Simulation summary

formula  space group  case  functional  remark  result  observed
orthorhombic PtNiGeSi  Pmm2  -  PBEsol  -  transverse sound velocity vt of the polycrystalline aggregate 2.341 km s⁻¹; Debye temperature derived from elastic moduli 327.5 K  -
monoclinic LaSeO3Cl  P21/m  -  r2SCAN  -  relative permittivity εr (electronic contribution, averaged over directions) 2.873; n_avg (long-wavelength limit, mean over directions) 1.695  -
rhombohedral YZrAs2  R-3m  -  r2SCAN  -  D_calc 6.163 g cm⁻³; average nearest-neighbour interatomic distance 2.786 angstrom; a-axis lattice constant 3.962 angstrom; c-axis lattice parameter 19.62 angstrom; mean As-site bond distance (CN = 6) 2.813 angstrom  -
LiScSe2  R-3m  -  mBEEF  -  calculated minimum vertical band gap 2.443 eV  -
cubic PdSn2  Fm-3m  -  vdW-DF2  -  second-order elastic constant C44 8.77 GPa; Voigt-Reuss-Hill Poisson ratio ν_VRH 0.401; polycrystalline P-wave velocity 3.071 km s⁻¹; transverse sound velocity vt of the polycrystalline aggregate 1.248 km s⁻¹; Debye temperature derived from elastic moduli 141.2 K  PdSn2 (tetragonal, I41/acd): Debye temperature 172.2 K (calorimetric, low-temperature heat capacity)
monoclinic Ca2Zn3CdSe2Te4  C2  -  r2SCAN  without LO-TO splitting  highest Γ-point phonon frequency 235 cm⁻¹  -
trigonal ordered ZnS0.5Te0.5  P3m1  -  HISS  -  calculated minimum vertical band gap 1.569 eV  -
trigonal Sr3S2Se  P-3m1  -  r2SCAN  -  average volume per atom 28.7 Å3/atom  -
cubic potassium sulfide  Fm-3m  +3% uniaxial strain along [111]  PET-OMAD-S (machine-learned potential)  -  average volume per atom 33.3 Å3/atom  unstrained K2S (Fm-3m): volume 33.65 Å³/atom (diffraction)
rhombohedral In2Al3P3As2  R3m  -  r2SCAN  without LO-TO splitting  highest Γ-point phonon frequency 448 cm⁻¹  -
Ti6GaSb  Pm-3  -  LDA  -  DOS near EF (about ±0.2 eV) 1.440 states/eV per atom  -
Y6Ge2Te3Se  C2  -  HSE06  -  DOS near EF (about ±0.4 eV) 0.281 states/eV per atom; formation energy referenced to the Immm phases of Y3GeTe2 and Y3GeSe2 10.97 meV/atom  -
rhombohedral ordered Ga0.75Al0.25N  R3m  -0.8% uniaxial strain along [11-20]  GFN1-xTB (tight binding)  without LO-TO splitting  highest Γ-point phonon frequency 528 cm⁻¹  -
Hf3TiS8  R-3m  -  PBEsol  -  bulk modulus K 47 GPa  -
zincblende gallium nitride  -  +1.5% uniaxial strain along [111]  PBEsol on HSE06 bands+SOC  -  direction-averaged μe at 300 K 2140 cm² V⁻¹ s⁻¹; longitudinal electron mobility (parallel to stress, 300 K) 2226 cm² V⁻¹ s⁻¹; μn (⊥ stress, avg., 300 K) 2097 cm² V⁻¹ s⁻¹; p-type carrier mobility at 300 K (orientational average) 110.5 cm² V⁻¹ s⁻¹; hole mobility parallel to the applied stress at 300 K 45.21 cm² V⁻¹ s⁻¹; mean hole mobility transverse to the applied stress at 300 K 143.1 cm² V⁻¹ s⁻¹  unstrained GaN (zincblende, F-43m): hole mobility 350 cm²/(V s) (300 K); unstrained GaN (β, F-43m): electron mobility 760 cm²/(V s) (300 K, Hall mobility, relatively pure samples)
GaAl2Sb3  P3m1  at 2 GPa  RS-DDH  -  calculated energy band gap 1.10 eV  -
tetragonal La2YGa  P4/mmm  -  r2SCAN+SOC  -  ΔHf -0.29 eV per atom  -
trigonal ordered SnS0.5Te1.5  P-3m1  -  rVV10  -  ΔHf -0.09 eV per atom  -
orthorhombic In4S4TeSe  Imm2  -  PBEsol  -  electron effective mass 0.23 m_e  -
orthorhombic ordered InAs0.8P0.2  Imm2  -  PBEsol  -  average volume per atom 27.6 Å3/atom  -
monoclinic Mg2Zn2S3Se  Pm  -0.8% uniaxial strain along [010]  PBEsol  -  min. optical phonon freq. at Γ (imag. as negative) 62.00 cm⁻¹; relative permittivity εr (electronic contribution, averaged over directions) 5.256; n_avg (long-wavelength limit, mean over directions) 2.293  -
tetragonal ordered InP0.8Sb0.2  I-4m2  -1% biaxial strain in the (001) plane  BEEF-vdW  -  average volume per atom 28.4 Å3/atom  -
monoclinic Sc2CuAgSe4  Cm  -  PBEsol  -  average volume per atom 21.2 Å3/atom  -
trigonal ScAgSe2  P3m1  -  HSE06  -  calculated energy band gap 2.09 eV  -
rhombohedral As2Ga2AlSb5  R3m  -  LDA  doubtful: it includes the strain energy of another functional's geometry  ΔHf 0.15 eV per atom  -
trigonal B6Sb5P  P31m  -  HSE06  doubtful: it includes the strain energy of another functional's geometry  ΔHf 0.21 eV per atom  -
monoclinic gadolinium pyrosilicate  C2/m  -  rigid-ion Morse (force field)  -  min. optical phonon freq. at Γ (imag. as negative) 92.54 cm⁻¹  -
orthorhombic Zr6Ta3Ir2Rh  Cmmm  +0.75% biaxial strain in the (100) plane  optB88-vdW  -  DOS near EF (about ±0.4 eV) 0.899 states/eV per atom  -
orthorhombic Ga2STe2  Imm2  -  HSE06  -  calculated minimum vertical band gap 2.422 eV  -
Rh2O3(II)-type indium oxide  -  -  optB86b-vdW  -  average volume per atom 12.6 Å3/atom  In2O3 (R-3c): volume 12.61 Å³/atom (diffraction)
hexagonal ordered GaSe0.75S0.25  P63mc  -2.4% biaxial strain in the (0001) plane  rVV10  -  min. optical phonon freq. at Γ (imag. as negative) 12.13 cm⁻¹  -
tetragonal CsCuC2  P4/mmm  -  LDA  -  electron effective mass 0.41 m_e  -